Calculations on Ni<sub>2</sub>ZnSi (P4/mmm) with r²SCAN yield a mean atomic volume of 11 Å^3/atom. With r²SCAN, we obtain for the (21-31) CaRh<sub>3</sub>Ga<sub>2</sub> surface (P6/mmm) a surface energy γ of 1.6 J/m^2. Calculations on the (010) Al<sub>2</sub>SiSe surface (Pna2<sub>1</sub>) with r²SCAN yield a surface energy γ of 0.7 J/m^2. Calculations on O vacancy in La2HfO5 (Pnma) with r²SCAN, against HSE06's band edges yield an acceptor CTL w.r.t. VBM of 4.77 eV and a deepest defect level measured from the nearest band edge of 2.11 eV. Calculations on MgBe2Te3 (Cmc21) with r²SCAN yield a ΔH<sub>f</sub> of -0.6 eV per atom. With r²SCAN, we obtain for Ca3CdO4 (C2/m) a bulk modulus B<sub>0</sub> of 123 GPa. With r²SCAN, we obtain for chalcopyrite MgSiAs<sub>2</sub> a calculated bandgap energy of 1.5 eV. Experiment gives it a band gap of 1.83 eV. With HSE06, we obtain for (H<sub>3</sub>O)NO<sub>3</sub> (R3) a calculated bandgap energy of 5.8 eV. Calculations on Cs<sub>2</sub>Cd<sub>3</sub>S<sub>4</sub> (Ibam) with r²SCAN yield a r2SCAN high-frequency relative permittivity of 4.41. With r²SCAN, we obtain for Cd2Pb3Bi (I41/amd) a net magnetic moment μ of 0.0 μB per atom. Calculations on the (110) surface of Ag3Sn5P6 (I-42m) with r²SCAN (remark: perhaps lowered by a distortion) yield a surface energy γ of 0.7 J/m^2. Calculations on Pr<sub>3</sub>SbSe<sub>3</sub> (C2) with r²SCAN+rVV10 yield an E<sub>form</sub> of the lowest-energy stoichiometric antisite pair of 6.37 eV.